First-principles data

With HSE06 hybrid DFT, we obtain for ordered Mg₀.₂Cd₀.₄Hg₀.₄Te (I-4m2) an average volume per atom of 35.0 Å^3/atom. Calculations on Pd3Bi2Se2 (C2/m) with r2SCAN meta-GGA yield an average volume per atom of 22.4 Å^3/atom. Calculations on C₁₆Co₃CrNO₁₄ (P2₁/m) (2 GPa) with rVV10 yield an average volume per atom of 13.6 Å^3/atom. With GFN1-xTB (tight binding), we obtain for Cu2MgCl4 (Aem2) (at 2 GPa) an average volume per atom of 20.8 Å^3/atom. Calculations on Zn₃Hg₃S₄Te₂ (P3m1) with GGA-PBEsol yield an average volume per atom of 25.0 Å^3/atom. Calculations on Cs3RbPd2H4 (Amm2) with vdW-DF3-opt1 yield an average volume per atom of 24.5 Å^3/atom. Calculations on Sr₃SnS (Pm-3m) with GAM yield an average volume per atom of 37.9 Å^3/atom. Calculations on Nb₄Cd₃ (I4/mmm) with GGA-PBEsol yield an average volume per atom of 18.9 Å^3/atom. Calculations on Ba₆CaAu (I4/mmm) with r2SCAN meta-GGA yield an average volume per atom of 52.0 Å^3/atom. With MACE-MPA-0 (machine-learned potential), we obtain for CsInMo₂O₈ (P-3m1) (uniaxial [11-20] strain of -2.4%) an average volume per atom of 22.4 Å^3/atom. With MACE-MPA-0 (machine-learned potential), we obtain for CdMnSn (P4/nmm) (remark: not the ground state) an average volume per atom of 21.2 Å^3/atom. With SevenNet-0 (machine-learned potential), we obtain for BaMgIn₃ (I-4m2) (uniaxial [100] strain of +1.5%) an average volume per atom of 30.8 Å^3/atom. With r2SCAN meta-GGA, we obtain for ScAuAl (P-62c) (biaxially strained by -0.8% in the (10-10) plane) an average volume per atom of 18.3 Å^3/atom. With PET-OMat-S (machine-learned potential), we obtain for IrCo₄Ni₂ (R3m) (biaxially strained by -1% in the (0001) plane) an average volume per atom of 11.4 Å^3/atom. Calculations on LaZn3Al (I4mm) with r2SCAN meta-GGA yield an average volume per atom of 19.7 Å^3/atom. With HSE06 hybrid DFT, we obtain for ordered Cs₀.₅Rb₀.₅Ag₃Te₂ (C2/m) (uniaxial [001] strain of +0.8%) an average volume per atom of 39.9 Å^3/atom. Calculations on VFeCoNi (Pmmm) with DFT-LDA yield an average volume per atom of 10.4 Å^3/atom. With GGA-PBEsol, we obtain for La₂Ag₃AlSn₄ (P-4m2) an average volume per atom of 23.8 Å^3/atom. Calculations on C₂₁H₁₂OS₂ (P2/c) with rVV10 yield an average volume per atom of 10.3 Å^3/atom. Experimentally, C21H12OS2 (P2/c) has a volume of 10.89 Å³/atom (293 K, diffraction). Calculations on Eu₂O₂Se (P-3m1) (uniaxial [11-20] strain of +1.5%) with PET-OMat-S (machine-learned potential) yield an average volume per atom of 19.4 Å^3/atom. With r2SCAN meta-GGA, we obtain for Hf₂MnNi₃ (R-3m) an average volume per atom of 14.0 Å^3/atom. With r2SCAN meta-GGA, we obtain for Hf₅RhCo₄ (P4/mmm) an average volume per atom of 15.6 Å^3/atom. With GGA-PBEsol, we obtain for SrAg₂Se₂ (C2/c) an average volume per atom of 24.1 Å^3/atom. With GGA-PBEsol, we obtain for Y₅N (R-3m) (uniaxial [1-100] strain of -1.5%) an average volume per atom of 25.4 Å^3/atom. With MS1, we obtain for Zn₂OSe (P4/nmm) an average volume per atom of 15.1 Å^3/atom. With HSE06 hybrid DFT, we obtain for Ta₂Ti₂Cu₃ (P3m1) an average volume per atom of 14.9 Å^3/atom. Calculations on Pt5InGe (P4/mmm) with PET-OMAD-S (machine-learned potential) yield an average volume per atom of 16.1 Å^3/atom. With PET-MAD-S 1.6+D3(BJ) (machine-learned potential), we obtain for C₆H₄F₄Br₂As₂ (P-1) an average volume per atom of 16.4 Å^3/atom. Calculations on CdCr2TiO6 (R3) with r2SCAN meta-GGA yield an average volume per atom of 10.6 Å^3/atom. With GGA-PBEsol, we obtain for ilmenite cadmium metastannate (R-3) (R-3-type order, 25% pairs of dissimilar atoms) an average volume per atom of 13.0 Å^3/atom. With r2SCAN+rVV10, we obtain for tetragonal CHN (I4mm) (at 2 GPa) an average volume per atom of 10.6 Å^3/atom. Calculations on Ag5F4I (I4/m) (+2.25% biaxial strain in the (001) plane) with r2SCAN meta-GGA yield an average volume per atom of 17.7 Å^3/atom.